DFT results

## fluorite-type lanthanum dihydride (Fm-3m)
PET-MAD (a learned potential that was trained on r2SCAN), at its own relaxed structure and not DFT's results
average volume per atom: 15 Å³ per atom
experiment: volume = 15.17 Å³/atom (diffraction)

## hexagonal Bi2Ge3O9 (P6_3/m)
optB88-vdW results
compression modulus: 52 GPa

## orthorhombic Zn4Si2O7(OH)2·H2O (Imm2)
DFT-LDA results
E_f: -2.0 eV per atom
experiment: formation enthalpy = -3865 kJ/mol for Zn4Si2H4O10 (298.15 K, melt solution calorimetry)

## kesterite CZTS, based on the r2SCAN crystal structure
DD-RSH-CAM with spin-orbit coupling results
calculated electronic band gap: 1.7 eV

## rock-salt NbC (Fm-3m)
PBE0 results
magnetic moment per atom: 0.0 μ_B/atom

## monoclinic KInSe2 (C2/c)
LAK results
calculated electronic band gap: 2.2 eV
experiment: KInSe2 (C2/c): optical gap = 2.71 eV (at an unstated temperature, from a Tauc plot of absorption, on a film)

## orthorhombic yttrium orthoaluminate
revPBE+D3 results
C33: 361 GPa
C44: 137 GPa
C66: 160 GPa

## β-CdP2 (P43212)
PBE+D3 results
total (electronic + ionic) dielectric constant: 12

## monoclinic NaCrSi2O6 (C2/c)
r2SCAN+D4 results
lattice parameter along the a axis: 9.558 angstrom
lattice parameter b: 8.682 angstrom
cell parameter along the c axis: 5.263 angstrom
lattice angle β: 107.61 deg
experiment: a = 9.579, b = 8.722, c = 5.267 Å (single crystal, 297 K, single-crystal X-ray diffraction, on the paper's own axes)

## spinel mercury chromium sulfide
MS2 results
remark: without LO-TO splitting
ω_max(Γ): 385 cm-1

## delta-TaN (Fm-3m)
vdW-DF2 results
E_f: -0.7 eV per atom
experiment: TaN (phase not stated): formation enthalpy = -58.2 kcal/mol (298 K)

## monoclinic cobalt diphosphide (P2_1/c)
DFT (PBE) results
E_f: -0.6 eV per atom

## Ni4B3 (Pnma)
PBE0 results
lattice parameter along the a axis: 11.843 angstrom
lattice parameter b: 2.960 angstrom
cell parameter along the c axis: 6.497 angstrom
experiment: a = 11.954, b = 2.982, c = 6.568 Å (diffraction, on the paper's own axes)

## orthorhombic Ba2InSbSe5 (Cmc2_1)
HSE06+D3 results
average volume per atom: 29 Å³ per atom
experiment: volume = 29.56 Å³/atom (153 K, diffraction)

## wurtzite cadmium selenide
BLYP results
electronic dielectric constant: 8.66
experiment: electronic permittivity = 6.35 (wurtzite)

## orthorhombic beryllium aluminate (Pnma), based on the r2SCAN crystal structure
G0W0@r2SCAN results
calculated electronic band gap: 10.0 eV
experiment: band gap = 9.0 eV (single crystal, 300 K, estimate from VUV reflection and luminescence excitation spectra)